Calculated properties

| compound | symmetry | system | functional | remark | result | experiment |
|---|---|---|---|---|---|---|
| cubic perovskite KOsO3 | - | - | DFT-PBE | - | E_form -1.23 eV per atom | - |
| Ti4CoBi2 | I4/mcm, tetragonal | - | DFT (r2SCAN) | - | D_calc 8.21 g/cm3; formation energy with respect to competing phases -35 meV per atom; E_coh per atom 4.33 eV per atom; density of states at the Fermi level 0.38 per eV per atom | - |
| perovskite NdScO3 | - | - | DFT (r2SCAN) | 4f moments left out | total magnetic moment per atom 0.00 Bohr magnetons per atom | - |
| YbU2ON2 | I4/mmm | - | DFT (r2SCAN) | - | maximum local magnetic moment 1.57 Bohr magnetons; μ_0M_s 0.00 T; unsigned degree of spin polarisation at EF 0.0 %; min(E_non-FM) − EFM -6 meV per magnetic atom | - |
| MgMn2P2 | P-3m1, trigonal | - | DFT (r2SCAN) | - | average volume per atom 17.5 Å3/atom | - |
| Cu2Sb-type MnFeAs | - | - | DFT (r2SCAN) | the magnetic order is undecided | maximum local magnetic moment 3.85 Bohr magnetons; μ_0M_s 0.74 T; unsigned degree of spin polarisation at EF 54 %; min(E_non-FM) − EFM -117.4 meV per magnetic atom | ordered moment = 3.6 μB (Cu2Sb type, for Mn, M(II) site, mainly Mn) |
| LiMnO4·3H2O | P63mc | - | r²SCAN+rVV10 | - | total magnetic moment per atom 0.00 Bohr magnetons per atom | - |
| D019 LaAl3 | - | - | DFT-PBE | - | D_calc 4.08 g/cm3; formation energy with respect to competing phases -24 meV per atom; E_coh per atom 4.08 eV per atom; density of states at the Fermi level 0.37 per eV per atom | density = 4.12 g/cm³ (X-ray density) |
| Ba2ThSb4 | C2/m | - | DFT (r2SCAN) | - | E_form -1.00 eV per atom | - |
| K2Ni2CoF9 | P3m1, trigonal | element: Co | r²SCAN+U+V (U and V by linear response) | - | maximum local magnetic moment (r2SCAN+U+V) 3.15 Bohr magnetons | - |
| D022 VPd3 | - | - | DFT (r2SCAN) | - | bulk modulus K 185 GPa | VPd3 (alloy, Fm-3m): bulk modulus = 179.7 GPa (ultrasonic sound velocities at 10 MHz) |
| Li12Si3B2 | R-3m, rhombohedral | - | DFT-PBE | - | average volume per atom 13.5 Å3/atom | - |
| Si2O3Cl2 | P321, trigonal | - | vdW-DF-cx | - | energy per unit area required to peel a layer from the bulk 7.2 meV/Å^2 | - |
| ilmenite-type MgGeO3 | R-3 | - | hybrid DFT (HSE06) | - | calculated energy band gap 6.01 eV | MgGeO3 (Pbca): optical gap = 5.68 eV (polycrystal, 295 K, diffuse reflectance) |
| V3As2O9 | P4bm | - | r²SCAN+U+rVV10 | - | D_calc 4.33 g/cm3; formation energy with respect to competing phases 29 meV per atom | - |
| KCuVF7 | C2/c | - | r²SCAN+U | - | min(E_non-FM) − EFM -21 meV per magnetic atom | - |